{"formula": "elemental selenium (Se)", "sg": "P3₁21, trigonal", "case": "+1.5% [0001] uniaxial strain", "xc": "r2SCAN+D3(BJ)", "remark": "doubtful: it relaxed to a cell whose proportions differ from the given one's by over 8%", "calculated Eg (direct) [eV]": 1.100, "measured": "unstrained Se (P3221): smallest direct gap = 1.95 eV (at an unstated temperature)"}
{"formula": "boron monoarsenide (BAs)", "sg": "P6₃/mmc, hexagonal", "xc": "rev-vdW-DF2", "remark": "without LO-TO splitting", "highest-frequency Γ mode without LO–TO splitting [cm^-1]": 821, "measured": "BAs (zinc blende, F-43m): highest zone-centre phonon = 698 cm⁻¹ (single crystal, 294 K, Raman spectroscopy)"}
{"formula": "BST 50/50 (BaSrTi₂O₆)", "sg": "Pmm2, orthorhombic", "case": "+2.25% [100] uniaxial strain", "xc": "CHGNet 0.3.0 (machine-learned potential)", "volume per atom [Å3/atom]": 13.0}
{"formula": "Cs₅Co₂FeO₆", "sg": "I4̄2d, tetragonal", "xc": "r²SCAN", "magnetic moment [μ_B/atom]": 0.07}
{"formula": "ordered ZnS₀.₆₂₅Se₀.₃₇₅", "sg": "P3m1, trigonal", "case": "(0001) plane strained biaxially by +1%", "xc": "PET-MAD-S 1.6 (machine-learned potential)", "strain-induced change in total energy [meV atom⁻¹]": 1.803, "⟨σ∥⟩ (tension positive) [GPa]": 1.378}
{"formula": "GeGa₂Te₄", "sg": "I4̄m2, tetragonal", "xc": "PET-MAD-S 1.6 (machine-learned potential)", "volume per atom [Å3/atom]": 27.8}
{"formula": "monoclinic NiP2", "sg": "C2/c", "xc": "PW91", "volume per atom [Å3/atom]": 15.0, "measured": "volume = 14.50 Å³/atom (diffraction)"}
{"formula": "NiFe", "sg": "P6̄m2, hexagonal", "xc": "r2SCAN+rVV10", "magnetic moment [μ_B/atom]": 1.69, "measured": "Fe0.5Ni0.5 (alloy, Fm-3m): saturation moment per atom = 1.65 μB (magnetisation)"}
{"formula": "wurtzite GaP", "sg": "P63mc", "case": "-1.5% biaxial strain in the (0001) plane", "xc": "GGA-PBE", "total (electronic + ionic) dielectric constant": 12.3, "measured": "unstrained GaP (cubic, F-43m): static permittivity = 11.1"}
{"formula": "TaGeSi", "sg": "P3₂12, trigonal", "case": "(112̄0) plane strained biaxially by +1%", "xc": "GGA-PBE", "electronic density of states near the Fermi level (within about 0.2 eV) [states/eV per atom]": 0.393, "strain-induced change in total energy [meV atom⁻¹]": 3.884, "⟨σ∥⟩ (tension positive) [GPa]": 3.876}
{"formula": "InAl₅P₆", "sg": "Cm, monoclinic", "xc": "LAK", "remark": "doubtful", "electron band mass [m_e]": 0.36}
{"formula": "InAlNSb", "sg": "R3m, rhombohedral", "xc": "SevenNet-l3i5 (machine-learned potential)", "volume per atom [Å3/atom]": 22.3}
{"formula": "SnHfO₄", "sg": "P4̄2₁m, tetragonal", "xc": "WC", "hole eff. mass (directional harmonic avg.) [m_e]": 1.774}
{"formula": "B27-titanium monoboride", "case": "[001], [010] shear strain component = +3.38%", "xc": "GGA-PBE", "electronic density of states near the Fermi level (within about 0.2 eV) [states/eV per atom]": 0.498}
{"formula": "In₂SiF₆", "sg": "Fm3̄m, cubic", "xc": "LDA", "electron band mass [m_e]": 0.46}
{"formula": "ordered W₀.₅Mo₀.₅Te₂", "sg": "P6̄m2, hexagonal", "case": "(0001) biaxial strain, ε∥ = +4.5%, ε⊥ = 0", "xc": "HSE", "calculated Eg (direct) [eV]": 1.053}
{"formula": "W2MoGe3Si3", "sg": "Cm", "case": "-0.75% biaxial strain in the (001) plane", "xc": "GGA-PBE", "volume per atom [Å3/atom]": 14.4}
{"formula": "KTlBr₂", "sg": "P3̄m1, trigonal", "xc": "MACE-MPA-0 (machine-learned potential)", "volume per atom [Å3/atom]": 38.1}
{"formula": "W2S3Se", "sg": "Cm", "case": "at 4 GPa", "xc": "GGA-PBE", "hole eff. mass (directional harmonic avg.) [m_e]": 0.564}
{"formula": "Eu3Cu3Bi4", "sg": "I-43d", "xc": "PBE+U", "largest local magnetic moment (spin contribution) [μ_B]": 6.730}
{"formula": "Sc3Mn2Pd4Pb6", "sg": "Immm", "xc": "GGA-PBE", "unit cell dimension a [Å]": 4.538, "lattice constant b [Å]": 11.18, "c lattice constant [Å]": 13.10}
{"formula": "In₃GaAs₂Sb₂", "sg": "Cm, monoclinic", "case": "(010) plane strained biaxially by +2.4%", "xc": "r²SCAN", "unit cell dimension a [Å]": 14.94, "lattice constant b [Å]": 4.340, "c lattice constant [Å]": 7.830, "density ρ [g/cc]": 5.363, "mean nearest-neighbour distance [Å]": 2.637, "minimum first-shell distance around In [Å]": 2.673}
{"formula": "SrPb₃", "sg": "Pm3̄m, cubic", "case": "(111) plane strained biaxially by +3%", "xc": "r²SCAN", "unit cell dimension a [Å]": 5.077, "density ρ [g/cc]": 9.014, "mean nearest-neighbour distance [Å]": 3.530, "minimum first-shell distance around Pb [Å]": 3.530, "distance from Pb to its farthest first-shell neighbor [Å]": 3.649, "strain component in the direction normal to (111) [%]": -2.053}
{"formula": "zinc-blende GaN", "sg": "F-43m", "xc": "WC", "volume per atom [Å3/atom]": 11.5, "measured": "GaN (P63mc): volume = 11.52 Å³/atom (diffraction)"}